First-principles data

Ba2AgP (R-3m) | HLE16 | ε∞ (isotropic average): 7.395 | orientationally averaged refractive index in the long-wavelength limit: 2.719
intermetallic LaYGaAl (F-43m, no. 216) | GGA-PBEsol | elastic stiffness constant C44: 60.43 GPa | Drude plasma energy ħω_p averaged over directions: 3.722 eV | bulk resistivity × MFP, directional mean: 22.20 10⁻¹⁶ Ω m² | νH: 0.249 | longitudinal wave velocity of the polycrystalline aggregate: 4.503 km s⁻¹ | aggregate shear-wave velocity VS: 2.603 km s⁻¹
Bi3SbS4Te2 (Pm) | r2SCAN+D3(BJ) (remark: doubtful) | hole effective mass (harmonic mean over directions): 0.628 m0
Na2TeO4 (disodium tellurate) (I4/mmm, no. 139) | r2SCAN+D3(BJ) | average volume per atom: 12.8 Å³ per atom [measured: Na2TeO4 (Pbcn): volume = 13.22 Å³/atom (diffraction)]
Ruddlesden-Popper Rb3Cd2Cl7 | r2SCAN+rVV10 (remark: doubtful) | hole effective mass (harmonic mean over directions): 1.934 m0
BSe (R-3m), at 1 GPa | HSE06+D3(BJ) | calculated energy band gap: 2.34 eV
strontium copper germanide (Sr2CuGe) (R3m, no. 160) | SevenNet-0 (machine-learned potential) | K0: 14 GPa
Hf4AuSiC2 (P-6m2, no. 187) | LDA | DOS within ~0.2 eV of EF: 0.463 states/eV per atom
monoclinic indium(II) selenide, under +1.12% shear between [010] and [100] | r2SCAN+D3(BJ) | calculated energy band gap: 1.34 eV [measured: unstrained InSe (hexagonal): band gap = 1.32 eV (30 K)]
rubidium lithium gallium fluoride (Rb2LiGaF6) (Fm-3m, no. 225) | MS2 | calculated smallest direct gap: 6.889 eV
ScRhZn4 (F-43m), +2.4% uniaxial strain along [001] | GGA-PBEsol (remark: doubtful) | ε∞ (isotropic average): 29.89 | orientationally averaged refractive index in the long-wavelength limit: 5.467
titanium vanadium carbide (TiVC) (R-3m, no. 166) | SevenNet-0 (machine-learned potential) | enthalpy of formation: -0.64 eV per atom